First-principles data

Rb4Cu2HgO4 in P21/c, #14 was studied in r²SCAN+U, where its bulk modulus K equals 23 GPa.
KBaHfWO6 in F-43m, #216 was studied in r²SCAN+rVV10, where its bulk modulus K equals 195 GPa.
PdPo7O16 in P-1, #2 was studied in DFT-r2SCAN, where its bulk modulus K equals 71 GPa.
ZnIn2GeN4 in I-42m, #121 was studied in DFT-r2SCAN, where its bulk modulus K equals 158 GPa.
YFe3 in R-3m was studied in DFT-r2SCAN, where its bulk modulus K equals 109 GPa.
Within r²SCAN+U, BiCu2O4 in Imma, #74 is found to have a bulk modulus K of 110 GPa.
Sc2Ti5Ge2N10 in P-3m1, #164 was studied in r²SCAN+rVV10, where its bulk modulus K equals 164 GPa.
TaCrB2 in Amm2, #38 was studied in DFT-r2SCAN, where its bulk modulus K equals 300 GPa.
Within DFT-r2SCAN, CuNb2O6 in I222 is found to have a bulk modulus K of 170 GPa.
Ni4TaNb3Sb4O24 in P1, #1 was studied in r²SCAN+U, where its bulk modulus K equals 165 GPa.
Within r²SCAN+rVV10, Bi2HfO4S in P4/mmm, #123 is found to have a bulk modulus K of 135 GPa.
Within DFT-r2SCAN, MnCo3 in Cmmm, #65 is found to have a bulk modulus K of 181 GPa.
Within r²SCAN+rVV10, mercury indium sulfide in I-4, #82 is found to have a bulk modulus K of 35 GPa.
Within DFT-r2SCAN, KBa2P in R-3m is found to have a bulk modulus K of 9 GPa.
Sm6MoO12 in R-3, #148 was studied in DFT-r2SCAN, where its bulk modulus K equals 147 GPa.
Experimentally, Fe2B (I4/mcm) has a bulk modulus of 235 GPa (powder, X-ray diffraction in a diamond anvil cell). Within DFT-r2SCAN, CuAl2-type diiron boride is found to have a bulk modulus K of 240 GPa.
cupric oxide in I41/acd, #142 was studied in r²SCAN+U, where its bulk modulus K equals 167 GPa.
BaLu2ZnO5 in Pnma was studied in DFT-r2SCAN, where its bulk modulus K equals 146 GPa.
2H-BaNiO3 in P63/mmc was studied in r²SCAN+U, where its bulk modulus K equals 99 GPa.
Within r²SCAN+rVV10, Ge2Te3 in C2, #5 is found to have a bulk modulus K of 17 GPa.
Within DFT-r2SCAN, Cd2Se3S in P21 is found to have a bulk modulus K of 59 GPa.
Mg2Mn(CN2)3 in C2/m was studied in DFT-r2SCAN, where its bulk modulus K equals 105 GPa.
FeRh2O4 in I41/amd, #141 was studied in r²SCAN+U, where its bulk modulus K equals 196 GPa.
Within r²SCAN+rVV10, Zr5CuAlTe2 in Cmc21, #36 is found to have a bulk modulus K of 106 GPa.